DFT results

crystal & symmetry & case & method & remark & result & lab value \\
\hline
TlLaO$_{3}$ (thallium lanthanum oxide) & P6$_{3}$cm, No. 185 & - & DFT (r2SCAN) & - & high-frequency relative permittivity 4.90; min ω$_{opt}$(Γ) 52 cm⁻¹; highest zone-centre phonon wavenumber with the longitudinal-optical (LO) correction 581 cm⁻¹ & - \\
La2Sc2O5 & Imma & - & DFT (r2SCAN) & - & ΔH$_{f}$ -3.46 eV atom⁻¹ & - \\
Mo$_{2}$N (dimolybdenum nitride) & P6$_{3}$/mmc, No. 194 & - & DFT (r2SCAN) & - & V/N 12.0 Å³/atom & Mo2N (I41/amd): volume = 11.76 Å³/atom (diffraction) \\
CsMnGaF$_{7}$ (cesium manganese gallium fluoride) & C2, No. 5 & temperature: 300 & Boltzmann equation in PET-OMat, on a structure that the potential relaxed and DFT didn't & without scattering by spins & direction-averaged lattice thermal conductivity at 300 K from the phonon BTE with a machine-learning interatomic potential 1.05 W/mK; κ$_{L}$ along the highest-κ$_{L}$ direction (BTE, MLIP, 300 K) 1.37 W/mK; lowest directional lattice thermal conductivity at 300 K from the Boltzmann transport equation with a machine-learning interatomic potential 0.51 W/mK; ratio of maximum to minimum directional lattice thermal conductivity at 300 K from the Boltzmann transport equation with a machine learning interatomic potential 2.71; directionally averaged lattice thermal conductivity κ$_{L}$ of the isotopically pure crystal at 300 K from the phonon BTE with an ML potential 1.05 W/mK; κ$_{ph}$(300 K) along a from Boltzmann transport with a machine-learned force field 1.33 W/mK & - \\
SrCuSF & P4/nmm, No. 129 & - & hybrid DFT (HSE06) & - & computed E$_{g}$ 2.87 eV & band gap = 3.1 eV \\
Cs2NaBiCl6 & Fm-3m & - & G0W0 from r²SCAN (with r²SCAN's spin-orbit coupling added) & - & computed spin-orbit-corrected G0W0 minimum direct gap 5.52 eV; computed direct QP gap minus fundamental QP gap (G_0W_0, SOC included) 0.31 eV & - \\
ScTiCuAl$_{4}$Si & Pmm2, No. 25 & - & DFT-PBEsol & - & calculated density 4.02 g/cm3; E$_{hull}$ (compound itself excluded from the hull) 67 meV per atom; density of states at the Fermi level 0.29 per eV per atom & - \\
MgAl$_{2}$SiN$_{4}$ & I$\bar{4}$2m, No. 121 & temperature: 300 & hybrid DFT (HSE06) & - & lattice thermal conductivity along the c axis at 300 K (BTE, HSE06) 116.33 W/mK & - \\